Computed values

With revTPSS, we obtain for Li2TaAsO6 [R-3, #148] an enthalpy of formation of -2.07 eV atom⁻¹.

With DFT (PBE), we obtain for TiMo [Cmmm, #65] a ρ of 7.481 g/cm³, a mean NN distance of 2.674 angstrom, a lattice parameter along the a axis of 3.176 angstrom, a cell length b of 4.671 angstrom, a c lattice constant of 4.304 angstrom and a ⟨dNN⟩ (Ti site, 8-fold coordination) of 2.749 angstrom.

With optB88-vdW, we obtain for Ge3C2 [Cm, #8] an electronic density of states near the Fermi level (within about 0.2 eV) of 0.237 states/eV per atom.

Measurements on SiC (R3m) find a volume of 10.33 Å³/atom (diffraction). Calculations on SiC [P63/mmc] with r2SCAN meta-GGA yield a V/N of 8.4 A^3/atom.

With PET-OMat-S+D3(BJ) (machine-learned potential), we obtain for YAlN2 [P3m1] a Hill shear modulus of 39.22 GPa, a VRH-averaged elastic modulus E of 107.3 GPa, a second-order elastic constant C11 of 205.1 GPa, a second-order elastic constant C12 of 84.68 GPa, a second-order elastic constant C13 of 104.5 GPa and a second-order elastic constant C33 of 226.1 GPa.

Calculations on Sr2HfSnO6 [I4/m, #87] with HSE06@PBE yield a theoretical Eg of 5.97 eV.

Calculations on PNbC2 [P63mc, #186] with PBE+D3(BJ) yield a V/N of 11.4 A^3/atom.

With PBE+D3(BJ), we obtain for ordered Ga0.5Al0.5N [Pm, #6] a theoretical Eg of 1.89 eV.

With DFT (PBEsol), we obtain for CsCl-type MgTl (ε_biax = +0.75% in the (001) plane) a lowest ω_opt(Γ) (< 0 if imaginary) of 145.6 cm-1.

Calculations on NbTi2SnO8 [Imm2, #44] with DFT (PBEsol) (remark: doubtful) yield an electronic density of states near the Fermi level (within about 0.4 eV) of 0.317 states/eV per atom.

Calculations on a sheet of WSeTe with HSE06 hybrid DFT (remark: doubtful) yield an electron affinity χ of 3.92 eV.

With PW91, we obtain for AlBN2 [Cm] a V/N of 8.9 A^3/atom.